formula & symmetry & case & expt. & method & remark & cell volume per atom [Å3/atom] \\
\hline
cubic Nb & Im3̄m & -1% biaxial strain in the (001) plane & unstrained Nb (Im-3m): volume 18.07 Å³/atom (diffraction) & PBEsol & - & 17.3 \\
orthorhombic tin lead silicide Sn₂PbSi & Pmm2 & - & - & PBEsol & - & 32.0 \\
monoclinic Si₈C₇Ge & Pm & +1% biaxial strain in the (100) plane & - & PET-OMat-S (machine-learned potential) & - & 11.7 \\
monoclinic strontium tin oxide SrSn₂O₃ & P2₁/m & - & - & PBE & - & 18.4 \\
trigonal cesium lithium sulfide CsLi₃S₂ & P3̄m1 & - & - & PET-OMAD-S (machine-learned potential) & - & 31.1 \\
hexagonal WSi2 & P6422 & - & WSi2 (I4/mmm): volume 13.48 Å³/atom (diffraction) & SevenNet-0 (machine-learned potential) & - & 13.7 \\
tetragonal titanium niobium oxide TiNbO₄ & I4̄m2 & - & - & CHGNet 0.3.0 (machine-learned potential) & - & 12.6 \\
monoclinic WSSe & Cm & - & - & PBE+D3(BJ) & - & 18.6 \\
tetragonal hafnium selenide HfSe₂ & P4₂/nmc & at 2 GPa & - & revPBE & - & 23.7 \\
orthorhombic intermetallic CoIrNiAl & Pmmm & - & - & PET-OMat-S (machine-learned potential) & - & 12.4 \\
orthorhombic intermetallic Fe₄PtNi₃ & Cmmm & +2% uniaxial strain along [010] & - & PBE & - & 12.1 \\
monoclinic hafnium titanium silicide HfTi₃Si₄ & P2₁/m & -0.75% uniaxial strain along [100] & - & MACE-MPA-0 (machine-learned potential) & - & 15.3 \\
tetragonal barium chromium antimonide BaCrSb₂ & I4/mmm & - & - & PET-OMat-S (machine-learned potential) & not the ground state & 31.2 \\
hexagonal lanthanum aluminum carbide LaAl₃C₃ & P6₃/mmc & at 9 GPa & - & PET-OMat-S (machine-learned potential) & - & 12.8 \\
InScNAs & P3m1 & - & - & LDA & - & 19.5 \\
trigonal intermetallic WRe₂ & P3̄m1 & - & - & PBEsol & - & 15.0 \\
hexagonal Mo & P6₃/mmc & - & Mo (Im-3m): volume 15.57 Å³/atom (diffraction) & PBE & - & 16.1 \\
cubic intermetallic NiFe & Pm3̄m & - & NiFe (P4/mmm): volume 11.49 Å³/atom (diffraction) & PBEsol & - & 11.2 \\
rhombohedral indium aluminum phosphide InAlP₂ & R3m & at 8 GPa & - & SCAN & - & 21.0 \\
tetragonal GeGaSbS₄ & I4̄m2 & - & - & SevenNet-l3i5 (machine-learned potential) & - & 22.0 \\
hexagonal zirconium molybdenum nitride ZrMoN₂ & P6̄m2 & +1% biaxial strain in the (0001) plane & - & vdW-DF-cx & - & 12.9 \\
orthorhombic LaSO & Cmce & -0.75% uniaxial strain along [100] & unstrained LaSO (Cmce): volume 19.43 Å³/atom (diffraction) & MACE-MPA-0 (machine-learned potential) & - & 19.6 \\
SrCaZr2O6 & Imm2 & at 5 GPa & - & rigid-ion Morse (force field) & - & 13.3 \\
hexagonal close-packed Ta & - & - & Ta (P-421m): volume 18.41 Å³/atom (diffraction) & PET-OMAD-S (machine-learned potential) & - & 18.1 \\